Calculated properties

Compound; Space group; System; Theory; Remark; Result; lab value
AuTlS₂; P4/mbm; -; LC-ωPBE; -; "calculated largest eigenvalue gap in the neighborhood of the Fermi level 4.852 eV; calculated HOMO-LUMO gap 4.852 eV"; -
AgPdZnSi₂; C2; -; HSE12; -; mean density of states in a window of roughly ±0.4 eV centred on EF 0.206 states/eV per atom; -
AmSb; R-3m; Ga_Sb center, 1 out of 14; DFT-LDA; -; substitutional energy 1.82 eV; -
Sn3Ge7Si6; R3m; neutral Si vacancy (site 1 of 6), 48-atom cell, from the pure elements; r²SCAN; doubtful; E_form 2.94 eV; -
Al₈PNAs₂Bi₂Sb₂; Pm; -; PET-OMAD-S (machine-learned potential); -; compression modulus 40 GPa; -
Ga₆AsSb₅; R3; neutral V_Sb center (site 2 of 3), 24-atom host supercell, chemical potentials taken from the elemental phases; AM05; doubtful: it includes the strain energy of another functional's geometry; E_form 2.41 eV; -
CaMnSb2; P4/nmm; (101) surface, 11.9 Å film; HSE; not the ground state; calculated electronic band gap 0.00 eV; -
SrAu₂Ga; P6₃/mmc; Ag_Au center, 1 out of 16; r²SCAN+SOC; doubtful: it includes the strain energy of another functional's geometry; substitutional energy 0.62 eV; -
LaCN2Cl; P21/m; -; PET-MAD-S 1.6 (machine-learned potential); -; V/N 16.1 Å³ per atom; volume 15.92 Å³/atom (diffraction)
zircon-type PrCrO₄; -; (100) facet, 3.6 Å thick film; r²SCAN; -; electron affinity χ 4.55 eV; -
Y2Sc3AlN6; Pm; -; evGW@r²SCAN; -; "calculated largest eigenvalue gap in the neighborhood of the Fermi level 0.949 eV; calculated HOMO-LUMO gap 0.949 eV"; -
MgCd₃S₃Se; Cm; (010) facet, 8.3 Å thick film; HSE; -; valence band maximum below the vacuum level 6.67 eV; -
corundum-type Ti2O3; R-3c; (11-20) surface, 7.6 Å film; r²SCAN; -; calculated electronic band gap 0.18 eV; bulk Ti2O3 (R-3c): band gap 0.1 eV
HfPd₄In₃; I4/mmm; (100) facet, 9.3 Å thick film; r²SCAN; -; γ_surf 1.11 J/m²; -
LaYTl₂S₄; P2/m; neutral La_Tl center (site 1 of 2), 32-atom simulation cell; r²SCAN; doubtful: the moment doesn't fit the electron count, so bands are partly filled on this k-mesh; "calculated largest eigenvalue gap in the neighborhood of the Fermi level 1.596 eV; calculated HOMO-LUMO gap 0.000 eV"; -
BaAuAl₂Ge; I4mm; -; optB88-vdW; -; mean density of states in a window of roughly ±0.4 eV centred on EF 0.321 states/eV per atom; -
Co₄PtNi; P6/mmm; -; EAM (force field); without LO-TO splitting; highest-frequency Γ mode without LO–TO splitting 316 cm^-1; -
CsGeTaS₅; P-1; (010) facet, 13.2 Å thick film; SG4; -; electron affinity χ 3.64 eV; -
Ti₂SnN; P6₃/mmc; -; r²SCAN; -; mean density of states in a window of roughly ±0.4 eV centred on EF 0.631 states/eV per atom; -
PdV2Te6; C2/m; sheet, 1 layer; rVV10; -; net spin moment 0.28 μB per atom; -
Ru3FeGa2; P4/mmm; Cd substituting for Ga, 1 in 8; GGA-PBEsol; -; "mean density of states in a window of roughly ±0.4 eV centred on EF 0.820 states/eV per atom; degree of spin polarisation around EF 0.38 %; total spin moment ms of the cell 0.180 μ_B; largest local spin magnetic moment μ_spin 2.487 μ_B"; -
FrCrN2; Fd-3m; Mn substituting for Cr, 1 in 8; r²SCAN+rVV10; -; mean density of states in a window of roughly ±0.4 eV centred on EF 0.392 states/eV per atom; -
Ga₄Al₄N₇As; Cm; neutral Oᵢ center, 32-atom host supercell, chemical potentials taken from the elemental phases; SevenNet-l3i5 (machine-learned potential); -; E_form -0.90 eV; -
FeRhPdZn; F-43m; (110) surface, 8.4 Å film; r²SCAN; -; γ_surf 1.78 J/m²; -
FrNa₂Cu₃P₂; R-3m; -; HSE; -; calculated electronic band gap 1.32 eV; -
CoNiAl₂; P4/mmm; -; r²SCAN; -; net spin moment 0.18 μB per atom; -
CsCu₃S₂; P-3m1; neutral V_Cs center, 36-atom simulation cell; r²SCAN; -; "average outward breathing displacement of the defect's nearest neighbours 0.023 Å; max. displacement of host atoms 0.033 Å"; -
Cs₂MgSn; Cmcm; -; HSE; -; calculated electronic band gap 0.72 eV; -
Y₈Al; I4/mmm; (110) facet, 14.8 Å thick film; r²SCAN; -; work function φ 3.05 eV; -
NaAlI₄; I-4; (100) facet, 10.7 Å thick film; HSE; -; valence band maximum below the vacuum level 7.19 eV; -
Si₃C₂Ge; Cm; (010) facet, 9.3 Å thick film; HSE; doubtful: it includes the strain energy of another functional's geometry; γ_surf 1.40 J/m²; -
Ti3Ni2Pt2Bi4; C2; -; r²SCAN; -; "hole conductivity effective mass (directional harmonic mean) 0.664 mₑ; E_mix (ref. Ti₃Pt₄Bi₄ and Ti₃Ni₄Bi₄, both I-42m) 10.12 meV per atom"; -